Calculated properties

Formula; Symmetry; System; Method; Remark; Static k value; observed
SrClI; P4/nmm; -; DFT (r2SCAN); -; 10.9; -
monoclinic SbNO; Cc; -; DFT (r2SCAN); -; 7.3; -
rhombohedral KScSe2; R-3m; fixed KScS2 cell; DFT (r2SCAN); -; 11.7; -
orthorhombic Mg2Zn2STe3; Pmm2; +3% uniaxial deformation along [100]; DFT (r2SCAN); -; 9.9; -
tetragonal Li3PSe4; I-42m; -; DFT (r2SCAN); -; 7.3; -
orthorhombic Ge2N2O; Cmc21; ε = +3% along [010], all other strain components zero; DFT (PBEsol); -; 7.7; -
trigonal La3YS6; P3m1; -; DFT (PBEsol); -; 19.5; -
rhombohedral RbIrS2; R-3m; -; SOGGA; -; 11.4; -
cubic BaZrO3; -; under +1.5% shear between [110] and [001]; SG4; -; 71.4; unstrained BaZrO3 (Pm-3m): static permittivity 43 (ceramic, at 1 MHz)
rhombohedral RbRhO2; R-3m; -; DFT (PBEsol); -; 10.7; -
Cd2TiSe2S2; Fmm2; -; DFT (r2SCAN); -; 11.7; -
cubic KTaF6; Fm-3m; fixed RbTaF6 cell; DFT (PBEsol); -; 4.3; -
rhombohedral CsAg2RhCl6; R-3; -; DFT (r2SCAN); -; 5.8; -
monoclinic Ga4Al2AsP5; Cm; -; DFT (r2SCAN); -; 10.8; -
rhombohedral K3SbTe3; R3m; -; DFT (PBEsol); doubtful; 9.7; -
trigonal TiSi5C6; P3m1; -; DFT (PBEsol); doubtful; 14.0; -
RbAg3Te2; P-3m1; +1.6% biaxial strain in the (0001) plane, other dimensions held; DFT (PBEsol); -; 8.1; -
cubic CaO; F-43m; -; DFT (r2SCAN); -; 6.7; CaO (NaCl type, Fm-3m): static permittivity 11.8
tetragonal Ga2Al3As5; I-4m2; -; DFT (r2SCAN); -; 11.4; -
Al4C2SSe; I-4; -; DFT (PBEsol); -; 11.3; -
tetragonal PoGa2Te4; I4/m; -; r2SCAN+D3(BJ); -; 18.6; -
Rb2LiInF6; Fm-3m; -; N12; -; 8.6; -
rhombohedral Ca4N2ClI; R-3m; -; DFT (r2SCAN); -; 13.1; -
rhombohedral Na2SrSnI6; R3; -; DFT (PBEsol); -; 10.1; -
α-Li2O; -; +1.5% uniaxial deformation along [001]; DFT (r2SCAN); -; 7.1; unstrained Li2O (Fm-3m): static permittivity 8.8 (polycrystal, 298 K)
cubic Cs3SeO4H; P-43m; -; DFT (LDA); -; 6.5; -
rhombohedral InGa4N5; R3m; -; DFT (PBEsol); doubtful; 11.8; -
orthorhombic PbCd2S3; Imm2; +1.5% uniaxial deformation along [001]; DFT (PBEsol); -; 11.2; -
tetragonal Li2InAlSe4; I-4; -; r2SCAN+D3(BJ); -; 7.6; -
β′-MoO3; P21/c; +1% equibiaxial strain in (001); DFT (r2SCAN); -; 187.2; unstrained MoO3 (Pnma): static permittivity 35 (298 K)
wurtzite GaP; -; +1.5% equibiaxial strain in (10-10); r2SCAN+D3(BJ)-ATM; -; 11.3; unstrained GaP (zinc blende, F-43m): static permittivity 10.97 (300 K, FTIR ellipsometry with Lyddane-Sachs-Teller relation)
monoclinic K2ThSnS4; P2/m; -; DFT (PBEsol); -; 22.0; -